DFT results

With r²SCAN+DMFT at 600 K with a fixed double counting, paramagnetic, we obtain for tetragonal Al2Ir3Ti3 (P4/mmm, tetragonal) (double counting: fixed, bands: r2scan, kelvin: 600) a gap in the paramagnetic DMFT spectral function of 0.0 eV, a DFT+DMFT mass enhancement factor of 1.18, a Sommerfeld constant per formula unit calculated within DMFT of 12.3 mJ/(mol K²), a long-time local moment from DMFT of 0.27 μB and a DMFT instantaneous local magnetic moment of 1.639 μB.
Calculations on tetragonal Ni4Ti4Ge7 (I4/mmm, tetragonal) with r²SCAN+DMFT at 600 K with a fixed double counting, paramagnetic yield a gap in the paramagnetic DMFT spectral function of 0.0 eV, a DFT+DMFT mass enhancement factor of 1.18, a Sommerfeld constant per formula unit calculated within DMFT of 23.2 mJ/(mol K²), a largest unscreened (instantaneous) local moment along one axis within DMFT of 1.60 μB and a largest long-lived local moment of the paramagnet along a single axis from dynamical mean-field theory of 0.14 μB.
With r²SCAN+DMFT at 600 K with a fixed double counting, paramagnetic, we obtain for L10 MnGa (P4/mmm) a gap in the paramagnetic DMFT spectral function of 0.0 eV, a largest unscreened (instantaneous) local moment along one axis within DMFT of 3.19 μB and a long-time local moment from DMFT of 2.85 μB.
Calculations on breithauptite (NiSb) (P6_3/mmc, hexagonal) with PBEsol+DMFT at 600 K with a fixed double counting, paramagnetic yield a gap in the paramagnetic DMFT spectral function of 0.0 eV, a DFT+DMFT mass enhancement factor of 1.20, a Sommerfeld constant per formula unit calculated within DMFT of 2.3 mJ/(mol K²), a largest unscreened (instantaneous) local moment along one axis within DMFT of 0.96 μB and a largest long-lived local moment of the paramagnet along a single axis from dynamical mean-field theory of 0.05 μB.
With PBEsol+DMFT at 600 K with a fixed double counting, paramagnetic, we obtain for tetragonal Pd8Co (I4/mmm, tetragonal) a gap in the paramagnetic DMFT spectral function of 0.0 eV, a largest unscreened (instantaneous) local moment along one axis within DMFT of 2.08 μB and a largest long-lived local moment of the paramagnet along a single axis from dynamical mean-field theory of 1.97 μB.
With PBEsol+DMFT at 600 K with a fixed double counting, paramagnetic, we obtain for cubic CoFeMnGe (F-43m, cubic) a gap in the paramagnetic DMFT spectral function of 0.0 eV, a largest unscreened (instantaneous) local moment along one axis within DMFT of 3.39 μB and a long-time local moment from DMFT of 3.15 μB. Experimentally, it has a band gap of 0 eV (metallic, no gap).
Calculations on orthorhombic GaNb4C2 (Cmcm, orthorhombic) with PBEsol+DMFT at 600 K with a fixed double counting, paramagnetic yield a gap in the paramagnetic DMFT spectral function of 0.0 eV, a DFT+DMFT mass enhancement factor of 1.08, a Sommerfeld constant per formula unit calculated within DMFT of 8.1 mJ/(mol K²), a largest unscreened (instantaneous) local moment along one axis within DMFT of 1.69 μB and a largest long-lived local moment of the paramagnet along a single axis from dynamical mean-field theory of 0.09 μB.
Calculations on NdCu3Fe4O12 (Im-3) (double counting: fixed, kelvin: 600) with PBEsol+DMFT at 600 K with a fixed double counting, paramagnetic (remark: 4f levels left out; 4f moments left out) yield a gap in the paramagnetic DMFT spectral function of 0.0 eV, a largest long-lived local moment of the paramagnet along a single axis from dynamical mean-field theory of 3.30 μB and a largest unscreened (instantaneous) local moment along one axis within DMFT of 3.51 μB.
Calculations on tetragonal CuNiTi (I4mm, tetragonal) with r²SCAN+DMFT at 600 K with a fixed double counting, paramagnetic yield a gap in the paramagnetic DMFT spectral function of 0.0 eV, a DFT+DMFT mass enhancement factor of 1.15, a DMFT instantaneous local magnetic moment of 1.592 μB and a long-time local moment from DMFT of 0.09 μB.
With PBEsol+DMFT at 600 K with a fixed double counting, paramagnetic, we obtain for Co2CuGe2 (Pmma) a gap in the paramagnetic DMFT spectral function of 0.0 eV, a DFT+DMFT mass enhancement factor of 1.39, a Sommerfeld constant per formula unit calculated within DMFT of 11.5 mJ/(mol K²), a DMFT instantaneous local magnetic moment of 1.378 μB and a long-time local moment from DMFT of 0.21 μB.
With PBEsol+DMFT at 600 K with a fixed double counting, paramagnetic, we obtain for hexagonal NiMo4Zr9 (P6_3/mmc, hexagonal) a gap in the paramagnetic DMFT spectral function of 0.0 eV, a DFT+DMFT mass enhancement factor of 1.04, a Sommerfeld constant per formula unit calculated within DMFT of 28.8 mJ/(mol K²), a DMFT instantaneous local magnetic moment of 1.779 μB and a long-time local moment from DMFT of 0.07 μB.
With PBEsol+DMFT at 600 K with no U on the anions, paramagnetic, we obtain for FeSbO2F2 (C2/c) (double counting: following, bands: pbesol, kelvin: 600) a gap in the paramagnetic DMFT spectral function of 2.78 eV, a largest long-lived local moment of the paramagnet along a single axis from dynamical mean-field theory of 4.68 μB and a largest unscreened (instantaneous) local moment along one axis within DMFT of 4.71 μB.
Calculations on monoclinic CoFe3B4 (Pm, monoclinic) with PBEsol+DMFT at 600 K with a fixed double counting, paramagnetic yield a gap in the paramagnetic DMFT spectral function of 0.0 eV, a DFT+DMFT mass enhancement factor of 2.30, a Sommerfeld constant per formula unit calculated within DMFT of 63.1 mJ/(mol K²), a largest unscreened (instantaneous) local moment along one axis within DMFT of 1.92 μB and a largest long-lived local moment of the paramagnet along a single axis from dynamical mean-field theory of 0.94 μB.
With PBEsol+DMFT at 600 K with a fixed double counting, paramagnetic, we obtain for cubic GaMn3N (Pm-3m, cubic) a gap in the paramagnetic DMFT spectral function of 0.0 eV, a largest unscreened (instantaneous) local moment along one axis within DMFT of 3.28 μB and a long-time local moment from DMFT of 2.95 μB.
Calculations on rhombohedral Ga2Ti5C3 (R-3m, rhombohedral) with r²SCAN+DMFT at 600 K with a fixed double counting, paramagnetic yield a gap in the paramagnetic DMFT spectral function of 0.0 eV, a DFT+DMFT mass enhancement factor of 1.11 and a DMFT instantaneous local magnetic moment of 1.531 μB.
Calculations on tetragonal AlGaTi (I4_1/amd, tetragonal) with r²SCAN+DMFT at 600 K with a fixed double counting, paramagnetic yield a gap in the paramagnetic DMFT spectral function of 0.0 eV, a DFT+DMFT mass enhancement factor of 1.14 and a DMFT instantaneous local magnetic moment of 1.612 μB.